Computed values

GGA-PBE predicts that SbNbC2 [P63mc] (remark: doubtful) has a lattice constant c of 16.03 Å.
GGA-PBE gives VTaC2 [P-6] (+2.4% biaxial strain in the (11-20) plane) a lattice constant c of 6.024 Å, a density of 9.541 g/cm³, a mean distance to the nearest neighbour of 2.075 Å, a shortest distance from Ta to its first shell of neighbours of 2.128 Å, a longest distance from Ta to its first shell of neighbours of 2.313 Å and a strain normal to the (11-20) plane of -3.490 %.
GGA-PBE gives 24R-ZnS (+1.5% (11-20) biaxial strain) a lattice constant c of 76.65 Å, a density of 3.932 g/cm³, a mean distance to the nearest neighbour of 2.367 Å, a shortest distance from S to its first shell of neighbours of 2.366 Å, a longest distance from S to its first shell of neighbours of 2.385 Å and a strain normal to the (11-20) plane of -1.082 %. Experimentally, unstrained ZnS (21R, R3m) has a = 3.82, c = 65.52 Å. Experimentally, unstrained ZnS (hexagonal, P63mc) has a density of 3980 kg/m³ (298 K).
r²SCAN gives TiSi3O8 [P3m1, trigonal] (+3% (10-10) biaxial strain) a lattice constant c of 9.225 Å, a density of 1.884 g/cm³, a mean distance to the nearest neighbour of 1.637 Å, a shortest distance from Ti to its first shell of neighbours of 1.771 Å, a longest distance from Ti to its first shell of neighbours of 1.863 Å and a strain normal to the (10-10) plane of -3.159 %.
GGA-PBE predicts that tetragonal PbTiO3 [P4mm] (+1.5% uniaxial strain along [100]) has a lattice constant c of 4.722 Å, a density of 7.147 g/cm³, a mean distance to the nearest neighbour of 1.991 Å, a shortest distance from O to its first shell of neighbours of 1.740 Å, a longest distance from O to its first shell of neighbours of 2.012 Å and a mean transverse strain of -0.732 %. When unstrained PbTiO3 (macedonite, tetragonal perovskite, P4mm) is measured, the density is 7.82 g/cm³. When unstrained PbTiO3 (tetragonal perovskite type, P4mm) is measured, a = 3.896, c = 4.136 Å.
GGA-PBEsol predicts that Pb2MoWO8 [I-4, tetragonal] (under uniaxial strain of -2% in the [110] direction) has a lattice constant c of 12.02 Å, a density of 7.759 g/cm³, a mean distance to the nearest neighbour of 1.919 Å, a shortest distance from Pb to its first shell of neighbours of 2.565 Å, a longest distance from Pb to its first shell of neighbours of 2.635 Å and a mean transverse strain of 0.695 %. Experimentally, unstrained PbMo0.5W0.5O4 (alloy, tungstenian wulfenite (chillagite), I41/a) has a density of 7.5 g/cm³ (single crystal, natural mineral, specific gravity, W:Mo about 1:1).
GGA-PBEsol gives BaSrTi2O6 [P4/mmm, tetragonal] (+0.75% (100) biaxial strain) a lattice constant c of 7.928 Å, a density of 5.617 g/cm³, a mean distance to the nearest neighbour of 2.126 Å, a shortest distance from O to its first shell of neighbours of 1.941 Å, a longest distance from O to its first shell of neighbours of 2.022 Å and a strain normal to the (100) plane of -0.486 %.
r²SCAN gives HgTe [P3221] a lattice constant c of 10.39 Å, a density of 8.323 g/cm³ and a mean distance to the nearest neighbour of 2.716 Å. In the lab, HgTe (F-43m) shows a density of 8.079 g/cm³ (single crystal, 290 K).
GGA-PBEsol gives CdZnS2 [P3m1, trigonal] (+3% (10-10) biaxial strain) a lattice constant c of 20.18 Å, a density of 4.448 g/cm³, a mean distance to the nearest neighbour of 2.408 Å, a shortest distance from Cd to its first shell of neighbours of 2.509 Å, a longest distance from Cd to its first shell of neighbours of 2.556 Å and a strain normal to the (10-10) plane of -2.914 %.
GGA-PBE predicts that 2H-ScCuO2 [P63/mmc] (at 3 GPa) (remark: doubtful) has a lattice constant c of 11.46 Å. Experimentally, ScCuO2 (P63/mmc) at ambient pressure has a = 3.217, c = 11.405 Å (200 K, diffraction).
GGA-PBEsol gives Zn2Al2O5 [P63/mmc] (-1% biaxial strain in the (10-10) plane) a lattice constant c of 22.09 Å, a density of 4.819 g/cm³, a mean distance to the nearest neighbour of 1.905 Å, a shortest distance from Zn to its first shell of neighbours of 1.933 Å, a longest distance from Zn to its first shell of neighbours of 1.956 Å and a strain normal to the (10-10) plane of 1.090 %.
GGA-PBEsol gives SnSi3O8 [R3m] (remark: doubtful) a lattice constant c of 27.46 Å and a mean distance from the Sn site to its 4 nearest neighbours of 1.881 Å.